[MACE-MPA-0 (machine-learned potential)] RbLuO2 in #194: c44 = 33.14 GPa, Poisson's ratio from the Hill-averaged bulk and shear moduli = 0.247, speed of sound (longitudinal, polycrystalline) = 4.536 km/s, polycrystalline shear wave velocity = 2.630 km/s, Debye temperature from elastic constants = 340.9 K
[GGA-PBEsol] Pb5STe4 in C2/m: calculated largest energy gap near the Fermi level = 0.492 eV, calculated ε(lowest unoccupied) − ε(highest occupied) = 0.492 eV
[r2SCAN+SOC] SnHgS2 in #2, (001)-oriented surface, film thickness 9.2 Å (remark: doubtful: it includes the strain energy of another functional's geometry): surface energy γ = 0.46 J/m^2
[GGA-PBEsol] Li2MgZnN2 in R3m, (11-20) surface, 5.2 Å film: ionisation energy = 3.76 eV
[r²SCAN] K5AuO2Te in P4/mmm, Pb substituting for Au, 1 in 4: net spin magnetization integrated over the cell = 1 Bohr magnetons, maximum site-projected spin moment = 0.069 Bohr magnetons
[BEEF-vdW] Zr3TaS8 in R-3m, sheet, 2 layers: DOS within ~0.2 eV of EF = 0.374 states/eV per atom
[rVV10] PdSe2 in P21/c, Co substituting for Pd, 1 in 12: calculated ε(lowest unoccupied) − ε(highest occupied) = 0.000 eV
[N12-SX] CdZn5S6 in #8, neutral S-site vacancy (site 4 of 6), supercell of 48 atoms (remark: doubtful: the step to a band edge, which was taken from another method's bands, may not hold here): calculated largest energy gap near the Fermi level = 3.425 eV, calculated ε(lowest unoccupied) − ε(highest occupied) = 3.425 eV
[r²SCAN] TaIrSi in #62, W-on-Ta substitution, 1 out of 8: unit-cell parameter a = 6.389 Å, lattice constant b = 3.773 Å, c = 7.265 Å, mean dopant–neighbour distance over the 15 closest atoms = 2.935 Å, ΔV_atom/V_atom = -0.521 %
[GGA-PBEsol] Sc2CoAl8 in #123: DOS within ~0.4 eV of EF = 0.331 states/eV per atom
[r²SCAN] InAlPSb in #160: formation energy per atom = -0.29 eV per atom
[GGA-PBEsol] Rb3VCO8 in Cm, neutral O vacancy (site 4 of 6), 26-atom cell: calculated largest energy gap near the Fermi level = 1.399 eV, calculated ε(lowest unoccupied) − ε(highest occupied) = 1.399 eV
[r²SCAN] Nb4WMo5 in #123, (110)-oriented surface, film thickness 9.0 Å: surface energy γ = 2.80 J/m^2
[PBEsol+DMFT] Y2Cr3Al in #166: maximum long-time d-shell magnetic moment in the paramagnetic phase = 0.991 Bohr magnetons, largest instantaneous d-shell magnetic moment = 2.333 Bohr magnetons, m*/m_band = 1.686
[HSE] MgCd2Zn3Se6 in #156: calculated largest energy gap near the Fermi level = 1.987 eV, calculated ε(lowest unoccupied) − ε(highest occupied) = 1.987 eV
[GGA-PBEsol] Mn2CoGe in #216, Rh-on-Ge substitution, 1 out of 8 (remark: doubtful): DOS within ~0.4 eV of EF = 0.897 states/eV per atom, spin polarization ratio near the Fermi energy = 35.26 %, net spin magnetization integrated over the cell = 19.3 Bohr magnetons, maximum site-projected spin moment = 2.735 Bohr magnetons
[LDA] Y2Cu2Ga in #15, (010)-oriented surface, film thickness 8.1 Å: DOS within ~0.2 eV of EF = 0.896 states/eV per atom
[r2SCAN+D3(BJ)] In4Se3S in #160, Pb-on-In substitution (site 1 of 4), 1 out of 16 (remark: doubtful: the moment doesn't fit the electron count, so bands are partly filled on this k-mesh): net spin magnetization integrated over the cell = 0.766 Bohr magnetons, maximum site-projected spin moment = 0.115 Bohr magnetons
[GGA-PBEsol] HgZnS2 in #115, P-on-S substitution, 1 out of 16: calculated largest energy gap near the Fermi level = 0.409 eV, calculated ε(lowest unoccupied) − ε(highest occupied) = 0.000 eV
[PET-OMAD-S (machine-learned potential)] CdI2-type SnSe2, B-on-Sn substitution, 1 out of 9 (remark: doubtful: it includes the strain energy of another functional's geometry): substitutional energy = 1.95 eV
[rVV10] ZnMoO4 in #15 (remark: without LO-TO splitting): highest optical phonon frequency at Γ = 848 cm⁻¹; vs experiment: ZnMoO4 (P2/c): highest zone-centre phonon 878 cm⁻¹ (powder, FT-Raman)
[HSE] CsLiI2 in #129, neutral I-site vacancy (6-fold site), supercell of 64 atoms: calculated largest energy gap near the Fermi level = 3.150 eV, calculated ε(lowest unoccupied) − ε(highest occupied) = 0.834 eV, net spin magnetization integrated over the cell = 1 Bohr magnetons, maximum site-projected spin moment = 0.021 Bohr magnetons
[MS-PBEl] NbNi3 in #194: calculated energy gap = 0.00 eV
[LDA] Ba2SnSb2 in #12: calculated energy gap = 0.00 eV
[LDA] Tl2ZrBr6 in #148: hole eff. mass (directional harmonic avg.) = 1.277 m_0
[r2SCAN+rVV10] Ba5V5O14 in P-3m1, Mo substituting for V (site 2 of 3), 1 in 5: DOS within ~0.4 eV of EF = 0.305 states/eV per atom, spin polarization ratio near the Fermi energy = 90.54 %, net spin magnetization integrated over the cell = 6 Bohr magnetons, maximum site-projected spin moment = 1.785 Bohr magnetons
[GGA-PBEsol] Na5HCl4 in #166, (11-20)-oriented surface, film thickness 3.9 Å: calculated smallest direct gap = 3.291 eV
[r2SCAN+D3(BJ)] Cu3Au-type TiPt3, Sn-on-Ti substitution, Sn doping level: 25%: DOS within ~0.4 eV of EF = 0.445 states/eV per atom
[GGA-PBEsol] InGaAsSb in #115, neutral Ga on the In site, 32-atom cell, μi = μi(pure element): formation energy E_f = -0.15 eV
[r²SCAN] Mn4NiPd5Cu2 in #139: DOS within ~0.4 eV of EF = 0.325 states/eV per atom, spin polarization ratio near the Fermi energy = -23.93 %, maximum site-projected spin moment = 4.070 Bohr magnetons
[GGA-PBEsol] Au4Cu4Ge in I4/mmm, (001) surface, 5.7 Å film (remark: doubtful): DOS within ~0.2 eV of EF = 0.228 states/eV per atom
[HSE] chalcopyrite InGaAs2, (110)-oriented surface, film thickness 6.2 Å: surface energy γ = 0.63 J/m^2